First-principles data

[DFT (r2SCAN)] Sc₂Hf₃Pt₃Cu₂Sn₅(40-3) surface in C2 (remark: may be polar): surface energy σ = 1.76 J m-2
[DFT (r2SCAN)] intermetallic Ta₅Ni₁₃Pd₂ in I4/m: net magnetization = 0.00 Bohr magnetons per atom
[DFT (r2SCAN)] intermetallic Sc₂Fe₂RuAl(010) surface in Cmcm: workfunction = 3.65 eV
[r2SCAN+D4] rhombohedral MoS₂: volume per atom = 18.1 Å³/atom; vs experiment: volume 17.61 Å³/atom (diffraction)
[DFT (r2SCAN)] intermetallic Sc₂Co₂Sn in P4/mbm: bulk elastic modulus = 97 GPa
[hybrid DFT (HSE06)] CuSb31O48 in P1: computed band gap = 1.54 eV
[DFT (r2SCAN)] Ti2Au2BN in P-3m1: calculated density = 11.27 g/cm³, E_compound − E_competing phases = 44 meV per atom, cohesion energy = 5.52 eV/atom, Fermi-level density of states = 0.35 per eV per atom
[HSE06+D3] SiS2 in P42/nmc: volume per atom = 20.0 Å³/atom; vs experiment: SiS2 (I-42d): volume 21.34 Å³/atom (diffraction)
[DFT (r2SCAN)] intermetallic VW₈In in I4/mmm: largest site-resolved magnetic moment = 1.41 μB, magnetization = 0.00 T, modulus of the electron spin polarization P(EF) = 0.00 %, energy change from FM to the most stable non-FM ordering = -8 meV per magnetic atom
[r2SCAN+rVV10] GdBi₁₈Sb₅Se₃₆ in Pm: volume per atom = 29.2 Å³/atom
[r2SCAN+rVV10] ZnGeO₃ ilmenite: calculated density = 6.32 g/cm³, E_compound − E_competing phases = 13 meV per atom, cohesion energy = 4.68 eV/atom
[r2SCAN with independent particles and HSE06's gap, where absorption reaches 1 per μm] NaSr3SiS3 in Pban, gap: HSE06, wavelength: 589, thickness: 500 (remark: by direct transitions alone, 0.25 eV above the indirect gap): photon energy at which the absorption coefficient reaches 1 μm⁻¹ = 1.77 eV
[DFT (r2SCAN)] lithium copper oxide LiCu₄O₅ in I4/m, ISPIN = 1: heat of formation = -0.85 eV/atom
[DFT (PBEsol)] intermetallic Y₂GaSn in P2₁/m: average energy of a set of vacancies = 2.21 eV
[DFT (r2SCAN)] Ti4Ge2N3 in R-3m: bulk elastic modulus = 197 GPa
[hybrid DFT (HSE06)] CaSm₄CdNi₂O₁₂ in P-1 (remark: 4f levels left out): computed band gap = 2.43 eV